Sn2Zn2La3 (space group No. 71); r²SCAN; cell volume per atom 29 Å³/atom
C26H12Br4GaS14 (space group No. 11), -0.8% biaxial strain in the (001) plane; rVV10; cell volume per atom 16 Å³/atom; vs experiment: unstrained C26H12Br4GaS14 (P21/m): volume = 16.26 Å³/atom (298 K, diffraction)
Al2GaB5N8 (space group No. 156); HSE06+D3(BJ); cell volume per atom 11 Å³/atom
MoW4Nb3 (space group No. 139), I4/mmm order with 42% unlike pairs; GGA-PBEsol; cell volume per atom 16 Å³/atom
Ga2In (space group No. 139), +1% biaxial strain in the (001) plane; r²SCAN (remark: doubtful: the k-mesh, or the interpolation on it, may be too coarse); cell volume per atom 21 Å³/atom
potassium metaniobate (KNbO3) (space group No. 38), at 5 GPa; AM05; cell volume per atom 12 Å³/atom; vs experiment: KNbO3 (Amm2) at ambient pressure: volume = 12.94 Å³/atom (diffraction)
hcp columbium; HSE; cell volume per atom 18 Å³/atom; vs experiment: Nb (Im-3m): volume = 18.07 Å³/atom (diffraction)
C14H24Sn2 (space group No. 12); r2SCAN+D3(BJ); cell volume per atom 11 Å³/atom
CoCaF5 (space group No. 12), -1% biaxial strain in the (001) plane; HSE; cell volume per atom 14 Å³/atom
IrCu6 (space group R-3m); r²SCAN; cell volume per atom 12 Å³/atom
C6H10O3 (space group No. 145), at 8 GPa; r2SCAN+D4; cell volume per atom 6 Å³/atom; vs experiment: C6H10O3 (P32) at ambient pressure: volume = 8.81 Å³/atom (180 K, diffraction)
Pd3Ag2 (space group P4/mmm), +1% biaxial strain in the (001) plane; EAM (force field); cell volume per atom 16 Å³/atom
MoTi3Si4 (space group No. 6), -1.5% biaxial strain in the (001) plane; GGA-PBEsol; cell volume per atom 14 Å³/atom
NiCu3Al (space group I4mm), at 7.5 GPa; SevenNet-0 (machine-learned potential); cell volume per atom 12 Å³/atom
Mg5Ag3 (space group Cmmm); MACE-MPA-0 (machine-learned potential); cell volume per atom 19 Å³/atom
HfAg2SSe2 (space group No. 12); OFR2; cell volume per atom 22 Å³/atom
InGa5P2Bi4 (space group No. 156); N12; cell volume per atom 29 Å³/atom
NbZr2Si2 (space group No. 127), -1.2% uniaxial strain along [110]; MACE-MPA-0 (machine-learned potential); cell volume per atom 18 Å³/atom
CuThPO (space group No. 129), -2% biaxial strain in the (110) plane; GGA-PBEsol; cell volume per atom 15 Å³/atom
Cd3SbBr3 (space group No. 6); GGA-PBEsol; cell volume per atom 36 Å³/atom
PbCd3Te4 (space group No. 215); WC; cell volume per atom 37 Å³/atom
Zr3TiO8 (space group P-43m), at 5 GPa; r²SCAN; cell volume per atom 11 Å³/atom
full-Heusler SnNi2Zr; WC; cell volume per atom 15 Å³/atom; vs experiment: volume = 15.38 Å³/atom (diffraction)
Ga2BAs2Sb (space group No. 156); r²SCAN; cell volume per atom 21 Å³/atom